Simulation summary

At the PBE0 level, Li4GeS4 (space group Pnma) shows a unit-cell edge length a of 14.033 angstrom, a lattice parameter b of 7.735 angstrom and a c-axis length of 6.167 angstrom. Experiment gives Li4GeS4 (Pnma) a = 14.034, b = 7.755, c = 6.15 Å (diffraction, on the paper's own axes).
According to revPBE+D3, Heusler AlVMn$_{2}$ has a unit-cell edge length a of 5.728 angstrom. As measured, it has a = 5.897 Å (L2_1).
According to r²SCAN+D3, rocksalt NbC has a unit-cell edge length a of 4.466 angstrom. In experiments on it, a = 4.469 Å (NaCl type, 293 K).
According to LAK, B11 TiAu (space group P4/nmm) has a unit-cell edge length a of 3.356 angstrom and a c-axis length of 6.254 angstrom. Measurements on it find a = 3.33 Å (TiCu type (B11), room-temperature phase).
According to optB86b-vdW, A15 Nb3Pb (space group Pm-3n) has a unit-cell edge length a of 5.335 angstrom. Experimentally, it has a = 5.333 Å (diffraction).
According to AM05, AlTa$_{4}$C$_{3}$ (space group P6$_{3}$/mmc) has a unit-cell edge length a of 3.070 angstrom and a c-axis length of 24.498 angstrom. Measurements on it find a = 3.09, c = 23.71 Å (β, 413 MAX phase).
According to GGA-PBEsol, layered perovskite Ti$_{2}$Nd$_{2}$O$_{7}$ has a unit-cell edge length a of 7.636 angstrom, a lattice parameter b of 5.452 angstrom, a c-axis length of 13.046 angstrom and a unit-cell angle β of 98.50 deg. In experiments on it, a = 7.67, b = 5.46, c = 12.99 Å (on the paper's own axes).
At the AM05 level, CsCl-type AgMg shows a unit-cell edge length a of 3.289 angstrom. Experimentally, it has a = 3.32 Å (B2).
At the GGA-PBEsol level, Sr$_{2}$Si$_{5}$N$_{8}$ (space group Pmn2$_{1}$) shows a unit-cell edge length a of 5.704 angstrom, a lattice parameter b of 6.830 angstrom and a c-axis length of 9.340 angstrom.
At the BLYP level, V$_{4}$KO$_{10}$ (space group Cmcm) (remark: it relaxed far from the starting structure) shows a unit-cell edge length a of 3.658 angstrom, a lattice parameter b of 11.524 angstrom and a c-axis length of 29.990 angstrom. In experiments on it, a = 3.678, b = 11.612, c = 18.633 Å (diffraction, on the paper's own axes).
At the r²SCAN+D4 level, chalcopyrite ZnGeP$_{2}$ shows a unit-cell edge length a of 5.427 angstrom and a c-axis length of 10.691 angstrom. In experiments on ZnGeP2 (I-42d), a = 5.465, c = 10.771 Å (chalcopyrite, 298 K).
According to revPBE, CsCl-type RuZr has a unit-cell edge length a of 3.284 angstrom. When RuZr (Pm-3m) is measured, a = 3.253 Å (diffraction).
According to HSE, Bi2Ge3O9 (space group P63/m) has a unit-cell edge length a of 7.053 angstrom and a c-axis length of 10.016 angstrom. Experimentally, Bi2Ge3O9 (P63/m) has a = 7.006, c = 9.786 Å (diffraction).
According to vdW-DF3-opt2, GaYBa$_{2}$Te$_{5}$ (space group Cmc2$_{1}$) has a unit-cell edge length a of 4.476 angstrom, a lattice parameter b of 20.059 angstrom and a c-axis length of 13.982 angstrom. In the lab, it shows a = 4.441, b = 20.035, c = 14.053 Å (153 K, diffraction, on the paper's own axes).
At the vdW-DF3-opt2 level, CuBa$_{2}$TeO$_{6}$ (space group C2/m) shows a unit-cell edge length a of 10.297 angstrom, a lattice parameter b of 5.716 angstrom, a c-axis length of 10.191 angstrom and a unit-cell angle β of 107.55 deg.
At the GGA-PBE level, ZnCr2O4 (space group Fd-3m) shows a unit-cell edge length a of 8.381 angstrom. In experiments on it, a = 8.319 Å (X-ray powder diffraction).
According to LAK, AuSc (space group Pm$\bar{3}$m) has a unit-cell edge length a of 3.426 angstrom. In experiments on it, a = 3.369 Å (experimental lattice constant quoted from earlier work).
According to revTPSS, rock-salt ThN (space group Fm-3m) has a unit-cell edge length a of 5.155 angstrom. In experiments on it, a = 5.167 Å (rocksalt).
According to r²SCAN+rVV10, Al$_{2}$MgO$_{4}$ spinel has a unit-cell edge length a of 8.070 angstrom. In the lab, it shows a = 8.103 Å (spinel).
At the B3LYP level, Nowotny–Juza ZnLiP shows a unit-cell edge length a of 5.804 angstrom. Measurements on it find a = 5.78 Å (antifluorite type).
At the RPBE level, Bi2I4O13 (space group P212121) (remark: it relaxed far from the starting structure) shows a unit-cell edge length a of 6.621 angstrom, a lattice parameter b of 13.211 angstrom and a c-axis length of 17.512 angstrom. Experimentally, Bi2I4O13 (P212121) has a = 5.683, b = 12.394, c = 16.849 Å (163 K, diffraction, on the paper's own axes).
According to RPBE, t-Na$_{3}$PS$_{4}$ has a unit-cell edge length a of 7.174 angstrom and a c-axis length of 7.330 angstrom. Experimentally, Na3PS4 (P-421c) has a = 6.959, c = 7.083 Å (300 K, diffraction).
According to vdW-DF-cx, zinc-blende BeS (space group F-43m) has a unit-cell edge length a of 4.864 angstrom. Measurements on it find a = 4.862 Å (zinc blende).
At the GGA-PBEsol level, alpha-MoO$_{3}$ shows a unit-cell edge length a of 15.550 angstrom, a lattice parameter b of 3.679 angstrom and a c-axis length of 3.869 angstrom. Experiment gives MoO3 (Pnma) a = 3.962, b = 13.86, c = 3.697 Å (alpha, orthorhombic layered, powder, Pbnm setting, diffraction, on the paper's own axes).